DFT results

F_O in tetragonal HfO2 (-3% equibiaxial strain parallel to (001), F doping level 12.5%) was studied in GGA-PBE, where its length of lattice vector a equals 3.481 Å and its mean dopant-site bond length (CN = 2) equals 2.285 Å.

monoclinic Al4AsPSb2 [Pm, #6] was studied in GGA-PBE, where its length of lattice vector a equals 5.899 Å, its b lattice parameter equals 4.183 Å and its c-axis lattice parameter equals 8.394 Å.

Bi_Pb in cubic PbGe [F-43m, #216] (Bi doping level: 6.25%) was studied in r²SCAN, where its length of lattice vector a equals 6.359 Å, its mean dopant-site bond length (CN = 4) equals 2.796 Å and its relative variation of the volume per atom equals 0.679 %.

P substituting for S (next to 1 Mg and 3 Zn) in MgCdZn2S4 [R3m] (25% P) was studied in GGA-PBE, where its length of lattice vector a equals 3.926 Å, its c-axis lattice parameter equals 40.44 Å, its mean dopant-site bond length (CN = 4) equals 2.478 Å and its relative variation of the volume per atom equals 0.770 %.

Ag_Mg (4-fold site) in hexagonal Mg2Ti3O8 [P63mc, #186] (1 in every 4 substituted) was studied in GGA-PBEsol, where its length of lattice vector a equals 5.935 Å, its c-axis lattice parameter equals 9.562 Å, its mean dopant-site bond length (CN = 4) equals 2.115 Å and its relative variation of the volume per atom equals 3.022 %.

Within GGA-PBEsol, orthorhombic BaIn2Al2 [Imm2, #44] is found to have a length of lattice vector a of 4.736 Å, a b lattice parameter of 4.745 Å and a c-axis lattice parameter of 11.57 Å.

I_Se in trigonal Hg3SeTe2 [P3m1, #156] (1 in every 4 substituted) was studied in DFT-LDA, where its length of lattice vector a equals 4.534 Å, its c-axis lattice parameter equals 11.06 Å, its mean dopant-site bond length (CN = 4) equals 3.057 Å and its relative variation of the volume per atom equals 3.305 %.

In the lab, CaV2O6 (C2/m) shows a = 10.049, b = 3.671, c = 7.033 Å (powder XRD, on the paper's own axes). monoclinic CaV2O6 [C2/m, #12] was studied in GGA-PBE, where its length of lattice vector a equals 10.81 Å, its b lattice parameter equals 3.666 Å, its c-axis lattice parameter equals 7.252 Å and its conventional-cell β equals 100.7 °.

N_C in 3C-SiC (N doping level: 3.7%) was studied in GGA-PBEsol, where its length of lattice vector a equals 4.351 Å, its mean dopant-site bond length (CN = 4) equals 1.912 Å and its relative variation of the volume per atom equals -0.528 %.

Within GGA-PBEsol, In2GaAlO6 [P-6m2] is found to have a length of lattice vector a of 3.289 Å and a c-axis lattice parameter of 11.96 Å.

Ge_Al (4-fold site) in rhombohedral RuCuAl4 [R-3m, #166] (1 in every 16 substituted) was studied in GGA-PBEsol, where its length of lattice vector a equals 4.077 Å, its c-axis lattice parameter equals 20.24 Å, its mean dopant-site bond length (CN = 4) equals 2.480 Å and its relative variation of the volume per atom equals -0.334 %.

Within rev-vdW-DF2, W substituting for Re in ReNCl4 [I4] (1 in 4) is found to have a length of lattice vector a of 8.203 Å, a c-axis lattice parameter of 3.992 Å, an average distance from the dopant atom to the nearest neighboring atom of 1.768 Å and a relative variation of the volume per atom of -0.116 %.